{"formula": "MnIr5", "sg": "C2/m", "xc": "r2SCAN", "B_0 [GPa]": 315}
{"formula": "MgRuGe", "sg": "P4/nmm", "xc": "r2SCAN+rVV10", "B_0 [GPa]": 108}
{"formula": "Ba4HfSb4", "sg": "P-43n", "xc": "r2SCAN+rVV10", "B_0 [GPa]": 34}
{"formula": "Tl2Hg3Te4", "sg": "C2/c", "xc": "r2SCAN+rVV10", "B_0 [GPa]": 25}
{"formula": "LiFeAs", "sg": "P4/nmm", "expt.": "bulk modulus = 57.3 GPa (powder, X-ray diffraction in a helium-loaded diamond anvil cell)", "xc": "r2SCAN", "B_0 [GPa]": 51}
{"formula": "Ca3AuSn3", "sg": "C2/m", "xc": "r2SCAN", "B_0 [GPa]": 50}
{"formula": "ordered Ga0.75Al0.25Sb", "sg": "I-42m", "xc": "r2SCAN", "B_0 [GPa]": 54}
{"formula": "Tb2GeCl2", "sg": "P-3m1", "xc": "r2SCAN+D4", "B_0 [GPa]": 29}
{"formula": "SnTaSe2", "sg": "P-6m2", "xc": "r2SCAN+rVV10", "B_0 [GPa]": 71}
{"formula": "LiGeSbTe3", "sg": "P1", "xc": "r2SCAN+rVV10", "B_0 [GPa]": 29}
{"formula": "Ca7Ga3N2", "sg": "Cmmm", "xc": "r2SCAN", "B_0 [GPa]": 49}
{"formula": "YRhSi", "sg": "Pnma", "xc": "r2SCAN", "B_0 [GPa]": 131}
{"formula": "Ho3Ni2Sn3", "sg": "Cmcm", "xc": "r2SCAN", "B_0 [GPa]": 93}
{"formula": "Y6Bi17CoO36", "sg": "P1", "xc": "r2SCAN", "B_0 [GPa]": 54}
{"formula": "MgAl2As2", "sg": "R-3m", "xc": "r2SCAN", "B_0 [GPa]": 68}
{"formula": "Pr2Zn3Ge6", "sg": "Cmcm", "xc": "r2SCAN", "B_0 [GPa]": 80}